DFT results

r2SCAN run on HfTa2Ge2 (space group #127) finished: mean atomic volume = 17.1 Å3/atom
PBEsol run on Mn5B2Ge (space group I4/mcm) finished: mean atomic volume = 9.9 Å3/atom
r2SCAN run on SrGeTeO6 (space group #149) finished: mean atomic volume = 13.5 Å3/atom [observed: volume = 13.34 Å³/atom (diffraction)]
r2SCAN run on YScPt2 (space group #123) finished: mean atomic volume = 19.4 Å3/atom
r2SCAN+SOC run on Ta2WB2 (space group #127) finished: mean atomic volume = 12.2 Å3/atom
MACE-MPA-0 (machine-learned potential) run on Y2Sc3GaN6 (space group #12) finished: mean atomic volume = 12.4 Å3/atom
SevenNet-l3i5 (machine-learned potential) run on MgCd3Sn2O8 (space group #6) finished: mean atomic volume = 12.8 Å3/atom
r2SCAN run on CoIn2Te4 (space group #5) finished: mean atomic volume = 33.7 Å3/atom
r2SCAN+rVV10 run on Ca2MnRe3O16 (space group Cm) finished: mean atomic volume = 15.2 Å3/atom
r2SCAN run on HfN (space group #194) finished: mean atomic volume = 11.6 Å3/atom [observed: HfN (Fm-3m): volume = 11.53 Å³/atom (diffraction)]
HSE06 run on Sr4TaSbN2O6 (space group #38) finished: mean atomic volume = 14.7 Å3/atom
PET-OMat-S (machine-learned potential) run on Sc2Co3Al (space group #166) finished: mean atomic volume = 14.3 Å3/atom
r2SCAN run on Pb2CuO3 (space group Immm) finished: mean atomic volume = 15.1 Å3/atom
r2SCAN run on RuCuAl3 (space group I4mm) finished: mean atomic volume = 13.5 Å3/atom
PET-OMat-S (machine-learned potential) run on CsMgP (space group #129) finished: mean atomic volume = 30.1 Å3/atom
vdW-DF3-opt2 run on beta-GaN finished: mean atomic volume = 11.6 Å3/atom [observed: GaN (P63mc): volume = 11.52 Å³/atom (diffraction)]
PET-OMat-S (machine-learned potential) run on Zr4Ru3PtGe4 (space group #6) finished: mean atomic volume = 17.1 Å3/atom
MACE-MPA-0 (machine-learned potential) run on Bi2AsSe (space group #166) (remark: doubtful: it relaxed to a cell whose proportions differ from the given one's by over 8%) finished: mean atomic volume = 28.2 Å3/atom
PET-OMAD-S (machine-learned potential) run on MgRh2Al (space group #123) finished: mean atomic volume = 13.8 Å3/atom
PBEsol run on CaRhZn2 (space group #63) finished: mean atomic volume = 18.0 Å3/atom
PET-OMat-S (machine-learned potential) run on Na3Ag2AuC6 (space group #12) finished: mean atomic volume = 19.0 Å3/atom
PET-OMAD-S (machine-learned potential) run on GeS (space group R3m) finished: mean atomic volume = 19.5 Å3/atom [observed: GeS (Pnma): volume = 20.48 Å³/atom (diffraction)]
PBEsol run on V4Mo5 (space group #12) finished: mean atomic volume = 14.2 Å3/atom
PET-OMat-S (machine-learned potential) run on Ti5Rh4Pt (space group #123) finished: mean atomic volume = 15.1 Å3/atom